Measurements on LiNiPO4 (Pnma) find a volume of 9.81 Å³/atom (diffraction). We ran PBE+U on LiNiPO4 in Pnma and found that its volume is 10.1 Å³ per atom.